First-principles data

* Sc5Se7 (space group C2/m): r2SCAN+rVV10 atomic volume 21.9 Å³ per atom
* LiAg3O2 (space group Ibam): DFT-r2SCAN atomic volume 14.0 Å³ per atom [expt.: volume = 14.10 Å³/atom (diffraction)]
* VBe8Sn3Si4P16 (space group I-4): HSEsol atomic volume 17.6 Å³ per atom
* pyrochlore Ca2Sb2O7: DFT-r2SCAN atomic volume 12.6 Å³ per atom [expt.: volume = 12.27 Å³/atom (diffraction)]
* KAg2PS4 (space group I-42m): DFT-r2SCAN atomic volume 22.7 Å³ per atom [expt.: volume = 22.56 Å³/atom (diffraction)]
* Y2MgS4 (space group Pnma): DFT-r2SCAN atomic volume 24.7 Å³ per atom
* La3CdO (space group Imma): r2SCAN+rVV10 atomic volume 25.9 Å³ per atom
* Mg2CdZnO4 (space group I-42m): DFT-r2SCAN atomic volume 12.8 Å³ per atom
* Pb2Bi2Te5 (space group P-3m1): vdW-DF3-opt2 atomic volume 35.0 Å³ per atom
* CaSc2S4 (space group Pnma): DFT-r2SCAN atomic volume 20.8 Å³ per atom [expt.: volume = 20.63 Å³/atom (diffraction)]
* Sc10Sb3Te3 (space group P-62m): r2SCAN+rVV10 atomic volume 22.6 Å³ per atom
* Zn2Sn2Sb3P (space group C2): DFT-r2SCAN atomic volume 29.0 Å³ per atom